PBE predicts that Al2 As1 Ga2 Sb3 in Amm2 has a density of 4.635 g/cm^3, an average nearest-neighbor distance of 2.579 Å, a unit-cell edge length a of 8.641 Å, a b-axis length of 8.634 Å and a unit-cell parameter c of 12.17 Å.
PBEsol gives O2 Sn1 in P213 a density of 3.893 g/cm^3, an average nearest-neighbor distance of 1.929 Å, a unit-cell edge length a of 8.011 Å and an average of the 4 shortest interatomic distances from the Sn site of 1.939 Å. In experiments on O2 Sn1 (cassiterite, P42/mnm), the density is 6.9 g/cm³ (specific gravity).
PBE gives Cd1 Hg1 Ti2 in Fm-3m a density of 8.978 g/cm^3, an average nearest-neighbor distance of 2.906 Å, a unit-cell edge length a of 6.712 Å and an average of the 8 shortest interatomic distances from the Ti site of 2.906 Å.
r2SCAN predicts that Ca1 Fe2 P2 in I4/mmm has a density of 4.947 g/cm^3, an average nearest-neighbor distance of 2.349 Å, a unit-cell edge length a of 3.797 Å, a unit-cell parameter c of 9.950 Å and an average of the 4 shortest interatomic distances from the Fe site of 2.176 Å. As measured, it has a = 3.855, c = 9.985 Å (diffraction).